Simulation summary

We ran r2SCAN on tetragonal MgNiCu2 (I4/mmm) and found that its volume is 12.5 Å³ per atom.
We ran r2SCAN on orthorhombic La3TeO7 (Cmcm) and found that its volume is 15.7 Å³ per atom.
We ran r2SCAN on monoclinic Ag2In8Ga (C2/m) and found that its volume is 24.5 Å³ per atom.
When Sr2Pd2Pb (C2/c) is calculated with r2SCAN, the volume is 26.2 Å³ per atom.
We ran r2SCAN on trigonal Sc3AgAu2 (P-3m1) and found that its volume is 19.5 Å³ per atom.
When monoclinic Ca2ScZrBi4 (P2/m) is calculated with r²SCAN+rVV10, the volume is 29.8 Å³ per atom.
We ran r2SCAN on orthorhombic AuZnGa4 (P222) and found that its volume is 17.4 Å³ per atom.
When monoclinic Cr(SO4)2Cl (C2/m) is calculated with r²SCAN+U+rVV10, the volume is 13.4 Å³ per atom.
When orthorhombic YNbPd2Sn2 (Pmn2_1) is calculated with r2SCAN, the volume is 21.8 Å³ per atom.
When Cm6OsO12 (R-3) is calculated with r2SCAN, the volume is 14.5 Å³ per atom.
We ran r²SCAN+rVV10 on monoclinic La4As2N2Se (C2/m) and found that its volume is 27.4 Å³ per atom.
We ran r2SCAN on rhombohedral RbRa2AtO6 (R-3) and found that its volume is 18.9 Å³ per atom.
We ran r2SCAN on tetragonal SrNi4Cu8 (I4/mmm) and found that its volume is 12.9 Å³ per atom.
When tetragonal LaYAu2 (P4/mmm) is calculated with r2SCAN, the volume is 24.9 Å³ per atom.
When MgCr2SnSe6 (R3) is calculated with r2SCAN, the volume is 22.2 Å³ per atom.
We ran r²SCAN+rVV10 on cubic Cs2SrHgCl6 (Fm-3m) and found that its volume is 32.4 Å³ per atom.
We ran r2SCAN on Ba2RhZn3Sn4 (P-4m2) and found that its volume is 25.1 Å³ per atom.
When Ni23B6 (Fm-3m) is calculated with r2SCAN, the volume is 9.5 Å³ per atom. Experiment gives it a volume of 10.74 Å³/atom (diffraction).
We ran r²SCAN+U+rVV10 on monoclinic In2V3Cl8 (C2/m) and found that its volume is 26.5 Å³ per atom.
We ran r²SCAN+rVV10 on triclinic CsNpTiS4 (P-1) and found that its volume is 28.7 Å³ per atom.
We ran r2SCAN on tetragonal Ti8CN4 (P-4m2) and found that its volume is 11.7 Å³ per atom.
When monoclinic Ag2Zn(CO3)2 (C2/m) is calculated with r2SCAN, the volume is 11.1 Å³ per atom.
When orthorhombic SrLaCuSe3 (Pnma) is calculated with r²SCAN+rVV10, the volume is 24.9 Å³ per atom.
We ran r2SCAN on orthorhombic ZrCoCu (Cmcm) and found that its volume is 14.5 Å³ per atom.
When orthorhombic Ta2Ru3Pt3 (Pmmm) is calculated with r2SCAN, the volume is 14.9 Å³ per atom.
We ran r²SCAN+rVV10 on monoclinic Cs2Sr2USe6 (C2/m) and found that its volume is 37.0 Å³ per atom.
We ran r²SCAN+rVV10 on TiNb2Te2Se4 (Cm) and found that its volume is 24.2 Å³ per atom.
We ran r2SCAN on trigonal Hf3VMn8 (P3m1) and found that its volume is 15.4 Å³ per atom.
When tetragonal titanium(II) telluride (TiTe) (I4_1md) is calculated with r2SCAN, the volume is 21.2 Å³ per atom. Experiment gives TiTe (P63/mmc) a volume of 20.34 Å³/atom (diffraction).
We ran r2SCAN on rhombohedral Ba3Pd7Sn2 (R-3m) and found that its volume is 22.2 Å³ per atom.
We ran r2SCAN on orthorhombic Fr2HgH4 (Pnma) and found that its volume is 24.9 Å³ per atom.
We ran r²SCAN+rVV10 on monoclinic Ca2Ag2USe6 (C2/m) and found that its volume is 26.6 Å³ per atom.